Simulation summary

Calculations on Ga5Al3As8 (Cm) (at 8 GPa) with optB86b-vdW yield a theoretical smallest direct gap of 1.150 eV.
With TASK, we obtain for SnVMoS6 (P3m1) a mean density of states in a window of roughly ±0.2 eV centred on E$_{F}$ of 0.267 states/eV per atom, a spin polarisation of the electronic states near the Fermi level of 52.36 % and a maximum local spin moment of 1.494 μB.
With PBEsol, we obtain for hexagonal Hf$_{2}$CAs (P6$_{3}$/mmc) a stiffness matrix element C33 of 314.4 GPa, a stiffness matrix element C44 of 157.8 GPa, an isotropic Poisson ratio (VRH) of 0.270, a longitudinal sound velocity v$_{l}$ (polycrystalline) of 5.114 km/s, a S-wave velocity of the polycrystalline material of 2.870 km/s and a Θ$_{D}$ (elastic) of 381.9 K.
Calculations on monoclinic C$_{2}$HgN$_{2}$Se$_{2}$ (C2/m) with r2SCAN+D3(BJ) yield a theoretical electronic band gap of 2.1 eV.
With PBEsol, we obtain for Cu4ReTe3Se (Cm) a mean density of states in a window of roughly ±0.2 eV centred on E$_{F}$ of 0.810 states/eV per atom.
Calculations on hexagonal MgVN$_{2}$ (P6$_{3}$/mmc) with PBEsol+DMFT yield a largest long-lived d-shell local moment in the paramagnetic state of 0.440 μB, a maximum instantaneous local moment of a d shell of 1.682 μB and a quasiparticle mass renormalization of 1.611.
With MACE-MPA-0+D3(BJ) (machine-learned potential), we obtain for monoclinic calcium diselenite (CaSe$_{2}$O$_{5}$) (C2/c) an E$_{f}$ of -1.7 eV/atom.
With r2SCAN, we obtain for rhombohedral LaAlP$_{2}$O$_{6}$ (R$\bar{3}$m) a volume of 12 Å³/atom.
With MACE-MPA-0 (machine-learned potential), we obtain for tetragonal Ti$_{4}$MnAg$_{3}$ (P4/mmm) a stiffness matrix element C44 of 50.15 GPa, an isotropic Poisson ratio (VRH) of 0.366, a longitudinal sound velocity v$_{l}$ (polycrystalline) of 4.676 km/s, a S-wave velocity of the polycrystalline material of 2.150 km/s and a Θ$_{D}$ (elastic) of 284.1 K.
Calculations on In2Si2O7 (C2/m) with HSE06 yield a theoretical electronic band gap of 4.7 eV.
With PBEsol, we obtain for monoclinic Ni$_{2}$AgCu$_{5}$ (C2/m) (-1% isotropic strain within the (010) plane) (remark: doubtful) an E(ε) − E(0) of 2.001 meV/atom.
Calculations on Pt3Zn7 (Amm2) with PET-OMat-S (machine-learned potential) (remark: without LO-TO splitting) yield a highest phonon wavenumber at q = 0 (without LO–TO splitting) of 198 cm^-1.
With SevenNet-l3i5 (machine-learned potential), we obtain for Mo2Ga2C (P63/mmc) a compression modulus of 148 GPa. As measured, it has a bulk modulus of 139 GPa (synchrotron X-ray diffraction in a diamond anvil cell).
Calculations on orthorhombic Ba$_{2}$PtCuAl$_{4}$ (Amm2) with PBEsol yield a Θ$_{D}$ (elastic) of 266.6 K.
With PBEsol, we obtain for cubic CrCo$_{2}$Ge (Fm$\bar{3}$m) a volume of 11 Å³/atom.
With PBEsol, we obtain for InYPo2 (R-3m) (remark: without LO-TO splitting) a highest phonon wavenumber at q = 0 (without LO–TO splitting) of 165 cm^-1.